Relaxed structures from a DFT study of interstitial W in C (Fd-3m)

They can include metastable forms and reference structures, such as a clean host or a free molecule. Learned potentials proposed many of the starting structures, and made any amorphous part.

A periodic cell (C128W, charge -1, net moment 1 μB), relaxed in DD-RSH-CAM with forces of up to 0.36 eV/Å left:
129
Lattice="7.1195 -7.1195 0 7.1195 0 7.1195 0 -7.1195 7.1195" pbc="T T T"
C 6.707 -5.764 1.34
C 4.95 -3.974 1.337
C 1.349 -0.423 1.339
C 3.114 -2.216 1.355
C 7.581 -8.429 2.231
C 5.839 -6.656 2.235
C 4.143 -4.824 2.188
C 2.224 -3.117 2.25
C 6.709 -7.547 3.131
C 5 -5.772 3.137
C 8.472 -5.766 3.13
C 3.219 -4.021 3.085
C 6.702 -3.988 3.129
C 1.347 -2.196 3.138
C 4.883 -2.228 3.135
C 3.118 -0.428 3.133
C 2.72 -5.289 3.688
C 7.534 -10.128 4.036
C 5.814 -8.435 4.029
C 9.353 -8.432 4.025
C 7.588 -6.654 4.025
C 5.832 -4.875 4.025
C 4.007 -3.117 4.02
C 4.201 -6.738 4.109
C 6.665 -9.295 4.914
C 8.468 -7.541 4.922
C 3.266 -5.85 4.906
C 6.706 -5.766 4.922
C 10.237 -5.767 4.921
C 4.912 -3.991 4.905
C 8.469 -3.991 4.915
C 3.115 -2.209 4.913
C 6.681 -2.217 4.902
C 4.898 -0.423 4.907
C 4.993 -7.58 4.955
C 1.216 -3.834 5.051
C 5.773 -10.195 5.813
C 9.33 -10.186 5.818
C 4.025 -8.445 5.808
C 7.564 -8.419 5.812
C 11.12 -8.427 5.808
C 2.242 -6.665 5.761
C 5.81 -6.661 5.815
C 9.347 -6.652 5.819
C 4.017 -4.88 5.785
C 7.58 -4.875 5.811
C 5.789 -3.096 5.79
C 7.49 -11.897 5.902
C 4.885 -9.322 6.697
C 8.458 -9.288 6.726
C 3.119 -7.549 6.684
C 6.662 -7.537 6.684
C 10.231 -7.528 6.721
C 4.884 -5.759 6.673
C 8.456 -5.777 6.715
C 12.023 -5.765 6.697
C 1.333 -5.746 6.669
C 3.107 -3.978 6.671
C 6.671 -3.978 6.677
C 10.234 -3.999 6.709
C 4.899 -2.196 6.682
C 8.46 -2.201 6.673
C 6.701 -0.413 6.659
C 6.654 -11.065 6.752
C 5.73 -4.865 7.54
C 7.572 -3.063 7.543
C 7.586 -13.769 7.559
C 5.798 -11.983 7.587
C 9.346 -11.992 7.564
C 4.011 -10.22 7.586
C 7.553 -10.208 7.594
C 11.104 -10.195 7.567
C 2.23 -8.439 7.573
C 5.768 -8.443 7.578
C 9.316 -8.388 7.634
C 12.923 -8.415 7.555
C 3.999 -6.655 7.572
C 7.498 -6.654 7.553
C 11.15 -6.644 7.593
C 9.346 -4.891 7.619
C 6.637 -9.382 8.449
C 6.598 -5.733 8.407
C 4.861 -3.962 8.448
C 8.432 -3.949 8.43
C 6.677 -2.176 8.446
C 8.466 -11.105 8.462
C 10.229 -9.296 8.486
C 8.259 -7.58 8.467
C 4.883 -7.548 8.47
C 12.052 -7.538 8.462
C 3.116 -5.763 8.46
C 10.362 -5.723 8.501
C 7.344 -4.677 9.132
C 12.841 -10.144 9.327
C 7.461 -8.559 9.295
C 9.352 -13.775 9.354
C 7.587 -11.996 9.355
C 11.117 -11.992 9.353
C 5.787 -10.23 9.355
C 9.354 -10.224 9.354
C 3.998 -8.444 9.363
C 11.168 -8.423 9.366
C 5.771 -6.66 9.364
C 8.525 -6.777 9.626
C 9.837 -6.369 9.742
C 10.241 -11.107 10.249
C 8.473 -9.356 10.225
C 12.016 -9.302 10.243
C 6.624 -7.685 10.208
C 6.57 -3.857 10.163
C 10.451 -7.565 10.343
C 4.881 -5.767 10.26
C 7.829 -7.139 10.83
W 7.952 -5.26 10.803
C 11.119 -13.778 11.143
C 9.354 -11.998 11.143
C 7.585 -10.223 11.136
C 11.13 -10.213 11.14
C 5.759 -8.469 11.139
C 9.441 -8.494 11.148
C 12.82 -11.956 11.162
C 11.987 -11.073 12.033
C 10.274 -9.358 12.033
C 8.531 -7.663 12.001
C 13.678 -12.715 12.16
C 12.915 -13.759 12.909
C 11.12 -11.994 12.93
C 9.359 -10.227 12.925
C 7.588 -8.45 12.897

A periodic cell (C128W, charge -2, net moment 2 μB), relaxed in DD-RSH-CAM with forces of up to 0.39 eV/Å left:
129
Lattice="7.1195 -7.1195 0 7.1195 0 7.1195 0 -7.1195 7.1195" pbc="T T T"
C 6.681 -5.812 1.346
C 1.343 -0.461 1.348
C 4.942 -4.015 1.381
C 3.143 -2.223 1.362
C 7.561 -8.483 2.232
C 5.782 -6.706 2.234
C 4.049 -4.936 2.279
C 2.278 -3.103 2.306
C 6.676 -7.617 3.104
C 8.471 -5.854 3.085
C 4.901 -5.811 3.135
C 6.663 -4.035 3.112
C 1.347 -2.247 3.129
C 4.913 -2.247 3.136
C 3.127 -0.471 3.125
C 3.158 -4.012 3.17
C 7.569 -10.259 4.015
C 5.778 -8.488 4.017
C 9.345 -8.496 4.001
C 7.544 -6.755 3.965
C 3.999 -6.699 4.016
C 2.235 -4.915 4.026
C 5.754 -4.93 4.001
C 4.02 -3.139 4.035
C 8.341 -4.285 4.68
C 6.562 -5.888 4.829
C 6.676 -9.379 4.904
C 4.895 -7.586 4.91
C 8.466 -7.635 4.867
C 3.115 -5.802 4.911
C 10.252 -5.825 4.908
C 1.339 -4.029 4.908
C 4.883 -4.025 4.905
C 3.118 -2.25 4.906
C 6.686 -2.265 4.923
C 4.906 -0.473 4.909
C 7.604 -5.24 5.469
C 7.566 -12.035 5.798
C 5.787 -10.258 5.803
C 9.343 -10.26 5.797
C 7.562 -8.494 5.784
C 11.111 -8.472 5.799
C 4.038 -8.446 5.79
C 9.367 -6.765 5.752
C 2.227 -6.681 5.796
C 5.75 -6.718 5.785
C 3.998 -4.916 5.799
C 5.713 -3.119 5.786
C 8.339 -6.018 6.439
C 6.681 -11.15 6.69
C 4.916 -9.355 6.692
C 8.454 -9.374 6.683
C 6.655 -7.611 6.678
C 10.238 -7.6 6.678
C 3.145 -7.548 6.7
C 1.337 -5.803 6.687
C 4.88 -5.813 6.69
C 12.037 -5.83 6.692
C 3.109 -4.027 6.69
W 8.451 -3.99 6.684
C 4.854 -2.223 6.68
C 6.66 -0.447 6.689
C 6.392 -3.9 6.818
C 10.462 -4.134 6.92
C 7.548 -6.72 7.514
C 7.563 -13.813 7.577
C 5.798 -12.04 7.586
C 9.342 -12.038 7.578
C 7.568 -10.26 7.577
C 11.104 -10.255 7.583
C 4.081 -10.226 7.618
C 5.79 -8.479 7.572
C 9.341 -8.482 7.571
C 2.253 -8.401 7.595
C 12.863 -8.442 7.59
C 4.015 -6.681 7.575
C 11.134 -6.725 7.585
C 5.715 -4.93 7.596
C 7.1 -3.09 7.65
C 9.656 -4.85 7.893
C 8.457 -7.586 8.445
C 6.702 -5.791 8.437
C 8.455 -11.153 8.467
C 6.683 -9.368 8.469
C 10.224 -9.372 8.469
C 4.913 -7.576 8.466
C 12 -7.587 8.465
C 10.305 -5.903 8.534
C 3.117 -5.809 8.469
C 4.856 -4.039 8.497
C 6.585 -2.181 8.534
C 8.702 -4.121 8.691
C 9.344 -13.834 9.34
C 7.567 -12.051 9.349
C 5.808 -6.687 9.348
C 11.112 -12.035 9.369
C 5.803 -10.263 9.368
C 9.343 -10.266 9.361
C 12.863 -10.247 9.398
C 4.026 -8.465 9.363
C 7.571 -8.48 9.351
C 11.113 -8.484 9.362
C 9.351 -6.72 9.364
C 7.62 -4.925 9.374
C 10.237 -11.16 10.25
C 8.461 -9.382 10.249
C 6.688 -7.585 10.243
C 10.223 -7.586 10.237
C 4.907 -5.806 10.246
C 6.687 -4.023 10.245
C 11.992 -9.381 10.271
C 8.46 -5.82 10.259
C 11.142 -13.821 11.138
C 9.374 -12.092 11.076
C 12.907 -12.033 11.142
C 7.552 -10.314 11.115
C 5.802 -8.484 11.141
C 9.353 -8.448 11.106
C 7.573 -6.684 11.13
C 11.116 -10.259 11.151
C 12.009 -11.149 12.049
C 10.299 -9.287 11.972
C 8.442 -7.549 12.003
C 6.677 -5.804 12.026
C 9.363 -9.796 12.841
C 12.908 -13.817 12.923
C 7.545 -8.4 12.903
C 11.148 -12.059 12.97
C 8.58 -9.063 13.686

A periodic cell (C128W, charge +4), relaxed in DD-RSH-CAM with forces of up to 0.29 eV/Å left:
129
Lattice="7.1195 -7.1195 0 7.1195 0 7.1195 0 -7.1195 7.1195" pbc="T T T"
C 3.123 -2.236 1.323
C 6.724 -5.778 1.403
C 4.897 -3.997 1.35
C 1.37 -0.463 1.363
C 7.573 -8.463 2.241
C 4.008 -4.899 2.228
C 2.234 -3.123 2.219
C 5.793 -6.685 2.258
C 6.681 -7.569 3.127
C 4.898 -5.787 3.123
C 8.434 -5.777 3.1
C 3.124 -4.012 3.108
C 6.667 -3.998 3.117
C 4.889 -2.256 3.087
C 1.344 -2.232 3.112
C 3.081 -0.49 3.067
C 7.577 -10.223 4.004
C 9.334 -8.466 4.005
C 5.781 -8.449 4.004
C 4.003 -6.674 4.004
C 7.559 -6.672 4.005
C 2.24 -4.894 3.995
C 5.782 -4.895 4.004
C 4.003 -3.131 3.996
C 10.078 -5.728 4.82
C 6.679 -9.333 4.886
C 4.894 -7.56 4.89
C 8.445 -7.567 4.887
C 3.123 -5.785 4.89
C 6.671 -5.783 4.89
C 1.37 -3.985 4.882
C 4.895 -4.012 4.89
C 8.423 -3.979 4.881
C 3.095 -2.26 4.883
C 6.68 -2.245 4.908
C 4.88 -0.741 4.89
C 7.631 -11.981 5.787
C 5.775 -10.205 5.772
C 9.341 -10.234 5.778
C 11.087 -8.522 5.79
C 4 -8.446 5.774
C 7.559 -8.45 5.778
C 2.24 -6.677 5.784
C 5.781 -6.672 5.776
C 9.316 -6.668 5.775
C 4.003 -4.895 5.777
C 7.555 -4.892 5.774
C 5.785 -3.132 5.785
C 13.054 -6.838 6.486
C 6.666 -11.128 6.664
C 4.891 -9.334 6.665
C 8.448 -9.34 6.662
C 3.123 -7.566 6.668
C 6.671 -7.56 6.663
C 10.236 -7.559 6.667
C 1.372 -5.797 6.687
C 4.894 -5.783 6.661
C 8.445 -5.78 6.666
C 3.113 -4.004 6.661
C 6.678 -4.012 6.668
C 10.21 -3.978 6.684
C 4.906 -2.264 6.689
C 8.473 -2.241 6.676
C 6.838 -0.607 6.834
C 12.206 -5.982 7.086
C 5.779 -8.45 7.549
C 4.001 -6.671 7.545
C 7.559 -6.672 7.549
C 5.781 -4.892 7.545
C 7.643 -13.79 7.648
C 9.338 -12.002 7.55
C 4.016 -10.234 7.555
C 7.554 -10.224 7.552
C 11.107 -10.231 7.55
C 2.241 -8.462 7.562
C 12.893 -8.536 7.649
C 9.33 -8.448 7.553
C 9.344 -4.907 7.555
C 7.572 -3.131 7.562
C 5.838 -11.985 7.666
C 11.09 -6.732 7.668
C 8.441 -11.114 8.44
C 6.663 -9.337 8.442
C 10.222 -9.333 8.441
C 4.89 -7.566 8.428
C 8.447 -7.554 8.443
C 3.096 -5.777 8.415
C 6.678 -5.777 8.427
C 4.889 -3.985 8.415
C 8.468 -4.01 8.443
C 12.006 -7.615 8.525
C 10.227 -5.789 8.471
C 6.696 -2.258 8.482
C 9.331 -13.781 9.327
C 11.069 -11.961 9.254
C 5.781 -10.234 9.337
C 9.313 -10.207 9.315
C 12.888 -10.219 9.326
C 4.012 -8.467 9.319
C 7.548 -8.442 9.329
C 5.775 -6.666 9.296
C 9.342 -6.674 9.338
C 7.578 -4.901 9.318
C 7.57 -11.998 9.363
C 11.104 -8.462 9.362
C 4.84 -5.725 10.052
C 10.195 -11.084 10.186
C 8.434 -9.325 10.223
C 12.008 -9.323 10.219
C 10.227 -7.557 10.237
C 6.657 -7.548 10.226
C 8.487 -5.778 10.206
C 6.721 -3.969 10.187
C 10.924 -13.703 10.915
C 12.816 -11.807 10.91
C 9.266 -11.955 11.062
C 7.547 -10.22 11.115
C 11.064 -10.155 11.06
C 5.785 -8.51 11.088
C 9.328 -8.439 11.114
C 7.619 -6.677 11.087
C 11.961 -10.964 11.936
C 10.209 -9.311 12
C 8.474 -7.569 12.027
C 6.971 -5.771 12.002
W 12.21 -13.096 12.205
C 10.923 -11.809 12.756
C 9.321 -10.213 12.884
C 7.596 -8.488 12.911

A periodic cell (C128W, charge -1, net moment 1 μB), relaxed in r2SCAN with forces of up to 0.82 eV/Å left:
129
Lattice="7.1195 -7.1195 0 7.1195 0 7.1195 0 -7.1195 7.1195" pbc="T T T"
C 6.683 -5.793 1.329
C 4.91 -4.022 1.308
C 3.12 -2.245 1.303
C 1.321 -0.475 1.311
C 7.569 -8.488 2.212
C 4.013 -4.898 2.22
C 2.245 -3.145 2.209
C 5.798 -6.658 2.25
C 4.919 -2.237 3.005
C 6.69 -7.585 3.113
C 4.915 -5.781 3.127
C 8.464 -5.815 3.112
C 3.114 -4.038 3.058
C 6.686 -4.02 3.098
C 1.359 -2.244 3.107
C 3.124 -0.472 3.079
C 3.965 -3.185 3.861
C 7.591 -10.256 4.009
C 5.803 -8.469 4.009
C 9.371 -8.485 3.979
C 4.022 -6.685 4.01
C 7.586 -6.702 4.009
C 2.245 -4.91 3.998
C 5.798 -4.893 4
C 6.686 -2.164 4.748
C 5.002 -0.446 4.679
C 4.864 -3.99 4.786
C 3.162 -2.286 4.767
C 6.702 -9.362 4.893
C 4.914 -7.581 4.892
C 8.503 -7.602 4.9
C 3.136 -5.795 4.897
C 6.695 -5.801 4.895
C 10.267 -5.835 4.901
C 1.371 -4.011 4.896
C 8.454 -4.033 4.903
C 5.464 -2.726 5.282
C 4.397 -1.643 5.291
C 7.585 -12.022 5.769
C 5.803 -10.251 5.774
C 9.397 -10.239 5.78
C 4.014 -8.473 5.776
C 7.597 -8.479 5.78
C 2.232 -6.69 5.778
C 5.804 -6.697 5.773
C 9.411 -6.741 5.81
C 4.027 -4.894 5.783
C 7.595 -4.941 5.798
C 11.403 -8.342 6.603
C 6.666 -0.349 6.602
C 6.697 -11.138 6.661
C 4.911 -9.363 6.658
C 8.496 -9.353 6.673
C 3.12 -7.586 6.662
C 6.703 -7.588 6.661
C 1.334 -5.81 6.67
C 4.92 -5.811 6.662
C 8.505 -5.84 6.671
C 12.005 -5.771 6.656
C 3.09 -4.063 6.699
C 10.242 -4.023 6.663
C 8.451 -2.261 6.677
C 6.834 -4.174 6.789
C 10.245 -7.546 6.87
W 5.471 -2.734 7.181
C 12.609 -7.988 7.305
C 7.556 -13.798 7.54
C 5.795 -12.026 7.542
C 4.014 -10.252 7.541
C 7.591 -10.254 7.548
C 2.218 -8.478 7.542
C 5.805 -8.474 7.539
C 4.011 -6.698 7.545
C 9.321 -12.068 7.558
C 9.33 -8.474 7.628
C 7.592 -6.71 7.562
C 5.821 -5 7.588
C 9.37 -4.922 7.572
C 7.678 -3.231 7.638
C 11.071 -6.569 7.67
C 10.898 -10.454 7.781
C 6.704 -9.362 8.424
C 4.913 -7.58 8.419
C 8.456 -11.152 8.461
C 10.184 -9.396 8.532
C 8.466 -7.592 8.469
C 11.988 -7.443 8.511
C 3.107 -5.835 8.454
C 6.698 -5.834 8.464
C 10.228 -5.745 8.494
C 8.53 -4.063 8.475
C 4.833 -4.148 8.559
C 6.827 -2.411 8.58
C 9.335 -13.834 9.325
C 7.569 -12.035 9.339
C 5.805 -10.255 9.293
C 4.013 -8.472 9.287
C 7.594 -8.468 9.317
C 5.809 -6.694 9.312
C 11.11 -12.104 9.406
C 9.316 -10.265 9.4
C 12.947 -10.291 9.433
C 11.141 -8.47 9.358
C 9.356 -6.687 9.361
C 7.592 -4.934 9.356
C 6.737 -7.548 10.138
C 8.454 -9.37 10.248
C 10.25 -7.582 10.248
C 4.904 -5.826 10.233
C 8.478 -5.808 10.246
C 10.23 -11.167 10.271
C 12.042 -9.362 10.251
C 6.695 -4.057 10.266
C 5.889 -8.391 10.925
C 11.145 -13.826 11.08
C 9.347 -12.054 11.144
C 12.919 -12.037 11.119
C 11.132 -10.257 11.131
C 7.563 -10.25 11.111
C 9.35 -8.473 11.13
C 7.586 -6.683 11.102
C 12.029 -11.142 12.008
C 10.242 -9.366 12.015
C 8.464 -7.581 12.012
C 6.695 -5.773 11.977
C 12.929 -13.755 12.805
C 11.132 -12.025 12.894
C 9.342 -10.256 12.901
C 7.541 -8.465 12.889
